Simulation summary

compound	symmetry	case	theory	remark	result	experiment
Cd6ZnSTe6	Cm	+0.5% biaxial strain in the (100) plane	PBEsol	-	calculated band-gap energy 0.6 eV	-
MoO<sub>8</sub>Sb<sub>2</sub>Ta	#82	-	SevenNet-l3i5 (machine-learned potential)	without LO-TO splitting	highest optical phonon frequency at Γ 800 cm⁻¹	-
Ba<sub>3</sub>O<sub>9</sub>SnTi<sub>2</sub>	#38	-	MACE-MPA-0+D3(BJ) (machine-learned potential)	-	formation energy -3.0 eV per atom	-
Sn2SbS2I3	Cmcm	+2% biaxial strain in the (010) plane	rev-vdW-DF2	-	volume 31 Å3/atom	-
Al<sub>2</sub>GaSb<sub>3</sub>	#156	-	PBE+D3(BJ)-ATM+SOC	-	calculated lowest direct band-gap energy E<sub>dir</sub> 0.351 eV	-
WC-type molybdenum phosphide	-	under uniaxial strain of -2.4% in the [0001] direction, other dimensions fixed	SevenNet-0 (machine-learned potential)	without LO-TO splitting	highest optical phonon frequency at Γ 365 cm⁻¹	unstrained MoP (P-6m2): highest zone-centre phonon = 409 cm⁻¹ (single crystal, Raman at room temperature)
ZrGe3O8	Pmmm	-	PBE	-	crystal density 5.652 g/cm3; mean distance to the closest neighbouring atom 1.933 Å; unit-cell edge length a 2.999 Å; lattice constant b 6.511 Å; lattice parameter c 6.577 Å; mean bond length between the Zr site and its 6 nearest neighbours 2.055 Å	-
PbSi5C3Ge3	P3m1	-	GFN1-xTB (tight binding)	-	average DOS within approximately ±0.4 eV of the Fermi level 0.076 states/eV per atom	-